First-principles data

Task: estimate the DFT-PBE result for InAl2Bi3 [P3m1].
Answer: G_H 18.49 GPa, aggregate Young's modulus Y (VRH) 47.40 GPa, elastic stiffness c11 62.77 GPa, elastic stiffness c12 24.29 GPa, elastic stiffness c13 20.69 GPa and elastic stiffness c33 68.57 GPa

Task: estimate the PET-OMat-S (machine-learned potential) result for NbAs (niobium arsenide) [I4₁md].
Answer: G_H 86.41 GPa, aggregate Young's modulus Y (VRH) 219.9 GPa, elastic stiffness c11 258.3 GPa, elastic stiffness c12 153.2 GPa, elastic stiffness c13 108.1 GPa and elastic stiffness c33 213.1 GPa

Task: estimate the DFT (LDA) result for WSSe [P3m1] (remark: doubtful: it includes the strain energy of another functional's geometry).
Answer: E_f -0.79 eV atom⁻¹

Q: What does PET-OMat-S (machine-learned potential) give for Al₃PSb₂ [Imm2]?
A: The E_f is -0.27 eV atom⁻¹.

Q: What does DFT-PBE give for PdPt₂Ni [Pmmm] (ε_[010] = -3.6%, uniaxial)?
A: The longest Pd–X distance (X = first-shell neighbor) is 2.829 angstrom and the average strain perpendicular to the loading direction is 1.574 %.

Q: What does rev-vdW-DF2 give for Cr2SbP2 [P63/mmc]?
A: The average volume per atom is 14.8 Å³/atom.

Q: What does non-SCC DFTB (tight binding) give for willemite-II silicon nitride [I4̄3d]?
A: The total-energy difference E − E_P63/m is 18.68 meV/atom.

Q: What does DFT (LDA) give for ZnTiBr₆ [R3̄]?
A: The theoretical band gap is 0.93 eV.

Q: What does DFT-r2SCAN give for In₂Y₃Al₃N₈ [Cm]?
A: The theoretical E_g^dir is 1.856 eV.

Q: What does PET-OMAD-S (machine-learned potential) give for Ta₃Al [Pm3̄n]?
A: The bulk elastic modulus is 169 GPa.

Task: estimate the DFT-r2SCAN result for TiNbMoSi₆ [P2].
Answer: E_f -0.50 eV atom⁻¹

Task: estimate the DFT (LDA) result for Sn₄C₃Ge [P4̄3m].
Answer: lowest optical phonon frequency at Γ (imaginary shown as negative) 104.0 cm⁻¹

Q: What does DFT (LDA) give for NbN (niobium mononitride) [I4₁md]?
A: The a-axis length is 2.871 angstrom, the unit-cell edge length c is 10.19 angstrom, the crystal density is 8.451 g/cm3, the average nearest-neighbor distance ⟨d_NN⟩ is 2.195 angstrom and the shortest interatomic distance involving Nb is 2.195 angstrom.
Measurements on NbN (hexagonal) find a density of 8.4 g/cm³.

Q: What does WC give for HfNiSi₄ [Amm2] (4 GPa) (remark: doubtful: it relaxed to a cell whose proportions differ from the given one's by over 8%)?
A: The average volume per atom is 13.7 Å³/atom.

Task: estimate the DFT-PBE result for Li₂CdZnP₂ [R3m] (ε_[11̄00] = -1.5%, uniaxial).
Answer: theoretical E_g^dir 0.865 eV

Q: What does GFN1-xTB (tight binding) give for Ge₃Si₁₁ [R3m] (ε_[0001] = -1%, uniaxial)?
A: The reciprocal of the direction-averaged inverse hole effective mass is 0.284 m_e, the elastic strain energy is 0.939 meV/atom and the longitudinal stress in uniaxial tension (+) or compression (−) is -1.341 GPa.

Task: estimate the DFT-PBEsol result for Pb2SSe [R-3m] (+4.5% shear strain between [1-100] and [0001]).
Answer: theoretical E_g^dir 0.317 eV
In the lab, unstrained PbS0.5Se0.5 (alloy, Fm-3m) shows a band gap of 0.33 eV (300 K).

Task: estimate the DFT-PBE result for PtNiSi₂ [Pmn2₁] ((100) plane strained biaxially by +0.8%).
Answer: a-axis length 3.482 angstrom, lattice parameter b 5.448 angstrom, unit-cell edge length c 5.891 angstrom, crystal density 9.212 g/cm3, average nearest-neighbor distance ⟨d_NN⟩ 2.371 angstrom and smallest first-neighbour distance of platinum 2.368 angstrom

Task: estimate the PET-MAD-S 1.6 (machine-learned potential) result for ScInAl₂N₄ [Pm].
Answer: bulk elastic modulus 169 GPa

Q: What does DFT-r2SCAN give for Pt₃PdGeSi₃ [Pm] (ε_[010] = +1%, uniaxial)?
A: The DOS near E_F (about ±0.2 eV) is 0.231 states/eV per atom, the elastic strain energy is 0.663 meV/atom and the longitudinal stress in uniaxial tension (+) or compression (−) is 1.487 GPa.

Task: estimate the DFT-PBE result for Ba₂Si (dibarium silicide) [Fm3̄m] ((001) biaxial strain, ε_∥ = +1.5%, ε_⊥ = 0).
Answer: elastic strain energy 3.271 meV/atom and direction-averaged in-plane stress σ_ip (positive for tension) 0.803 GPa

Q: What does PET-MAD-S 1.6 (machine-learned potential) give for BiScAlN₃ [P3m1] (remark: without LO-TO splitting)?
A: The ω_max(Γ) is 628 cm⁻¹.

Q: What does DFT-PBEsol give for ZnSiO₃ (zinc metasilicate) [R32]?
A: The elastic stiffness c33 is 432.1 GPa, the elastic stiffness c44 is 86.63 GPa, the ν_VRH is 0.332, the longitudinal wave velocity of the polycrystalline aggregate is 8.117 km s⁻¹, the shear sound speed (polycrystalline) is 4.068 km s⁻¹ and the Θ_D (elastic) is 655.3 K.

Q: What does DFT-PBEsol give for HgFeAl₄O₈ [F4̄3m]?
A: The E_f is -2.36 eV atom⁻¹.

Task: estimate the HSE06@PBE result for LaBa₂NbO₆ [Amm2] (constrained to the LaPb₂NbO₆ lattice).
Answer: theoretical E_g^dir 4.618 eV

Q: What does PET-MAD-S 1.6 (machine-learned potential) give for Na₂AlInSi₄O₁₂ [C2] ((001) plane strained biaxially by -1.2%)?
A: The elastic strain energy is 2.205 meV/atom and the direction-averaged in-plane stress σ_ip (positive for tension) is -2.844 GPa.

Task: estimate the DFT-PBE result for ZrGeO₄ (zirconium germanate) [P4̄m2].
Answer: average electron effective mass 0.26 m_e

Q: What does PBE+D3 give for InGaAl₂O₆ [Cm] (ε_[100] = -3%, uniaxial)?
A: The average electron effective mass is 0.27 m_e.

Q: What does MACE-MPA-0 (machine-learned potential) give for HgMgSeTe [R3m]?
A: The average volume per atom is 32.3 Å³/atom.

Task: estimate the SevenNet-l3i5 (machine-learned potential) result for DyBi₂O₄I [P4/mmm].
Answer: E_f -1.96 eV atom⁻¹

Task: estimate the DFT-PBE result for Ir₃Si [Pm3̄m] (constrained to the Ni₃Si lattice) (remark: without LO-TO splitting).
Answer: ω_max(Γ) 408 cm⁻¹

Q: What does DFT-PBEsol give for cubic perovskite lead metastannate [Pm3̄m]?
A: The average volume per atom is 13.9 Å³/atom.
As measured, PbSnO3 (Fd-3m) has a volume of 15.39 Å³/atom (diffraction).